Calculated properties

When NiCeSi₂ in Cmcm is calculated with r2SCAN meta-GGA, the largest site-resolved magnetic moment is 0.64 μ_B, the saturation magnetization is 0.00 T, the absolute DOS spin polarization at EF is 0.0 % and the magnetic energy difference ΔE = E_other − EFM (lowest-energy other order) is -14 meV per magnetic atom.
When FeCa₂O₄ in P31m is calculated with r2SCAN+U, the largest site-resolved magnetic moment is 3.29 μ_B, the saturation magnetization is 0.00 T and the magnetic energy difference ΔE = E_other − EFM (lowest-energy other order) is -6 meV per magnetic atom.
We ran r2SCAN+U on MnSb₂F₁₂ in R-3 and found that its largest site-resolved magnetic moment is 4.29 μ_B, its saturation magnetization is 0.00 T and its magnetic energy difference ΔE = E_other − EFM (lowest-energy other order) is -1.2 meV per magnetic atom.
When FeClF₂ in Cc is calculated with r2SCAN+U, the largest site-resolved magnetic moment is 3.99 μ_B, the saturation magnetization is 0.00 T and the magnetic energy difference ΔE = E_other − EFM (lowest-energy other order) is -55 meV per magnetic atom.
When Mn₂CrLi₄P₃ in C2/m is calculated with r2SCAN meta-GGA, the largest site-resolved magnetic moment is 3.80 μ_B, the saturation magnetization is 0.00 T and the magnetic energy difference ΔE = E_other − EFM (lowest-energy other order) is -513 meV per magnetic atom.
When AlMnSb₂O₆ in P1 is calculated with r2SCAN+rVV10 (remark: the magnetic order is undecided), the largest site-resolved magnetic moment is 3.24 μ_B, the saturation magnetization is 0.32 T and the magnetic energy difference ΔE = E_other − EFM (lowest-energy other order) is 0.0 meV per magnetic atom.
We ran r2SCAN+rVV10 on Ba₆LiSbN₂ in P-6m2 (remark: the magnetic order is undecided) and found that its largest site-resolved magnetic moment is 0.19 μ_B, its saturation magnetization is 0.04 T and its absolute DOS spin polarization at EF is 55 %.
We ran DFT (PBE) on Heusler InMnNi₂ and found that its largest site-resolved magnetic moment is 3.54 μ_B, its saturation magnetization is 0.89 T, its absolute DOS spin polarization at EF is 33 % and its magnetic energy difference ΔE = E_other − EFM (lowest-energy other order) is 52 meV per magnetic atom. In experiments on it, the ordered moment is 3.7 μB (for Mn, 15 K, XMCD) and the saturation moment per atom is 1.143 μB (low-temperature magnetization).
When Rh₂Er₆CaPo₂ in Imm2 is calculated with r2SCAN meta-GGA (remark: 4f moments left out), the largest site-resolved magnetic moment is 0.13 μ_B, the saturation magnetization is 0.05 T and the absolute DOS spin polarization at EF is 5 %.
We ran r2SCAN meta-GGA on NiMnSb₂ in P-3m1 and found that its largest site-resolved magnetic moment is 3.86 μ_B, its saturation magnetization is 0.00 T, its absolute DOS spin polarization at EF is 0.0 % and its magnetic energy difference ΔE = E_other − EFM (lowest-energy other order) is -41 meV per magnetic atom.
When TiTaO4 in I41md is calculated with r2SCAN+U, the largest site-resolved magnetic moment is 0.68 μ_B, the saturation magnetization is 0.00 T and the magnetic energy difference ΔE = E_other − EFM (lowest-energy other order) is -2 meV per magnetic atom.
We ran r2SCAN meta-GGA on MnNiF₆ in R-3 and found that its largest site-resolved magnetic moment is 2.51 μ_B, its saturation magnetization is 0.64 T and its magnetic energy difference ΔE = E_other − EFM (lowest-energy other order) is 2 meV per magnetic atom. As measured, MnNiF6 (R-3) has a saturation moment per atom of 0.569 μB (LiSbF6 type, 4.2 K, magnetization vs 1/H).